Calculated properties

## CuInSn2 (P4/mmm), (110) surface, 4.5 Å film
r2SCAN+SOC results
surface energy γ: 0.4 J m-2

## D019 GaFe3 (#194)
PBEsol+SOC results
DOS near E_F (about ±0.2 eV): 0.787 states/eV per atom
largest on-site spin moment: 2.135 μB
maximum absolute site-resolved orbital moment m_orb: 0.050 μB
measured: GaFe3 (Fm-3m): ordered moment = 2.5 μB (for Fe)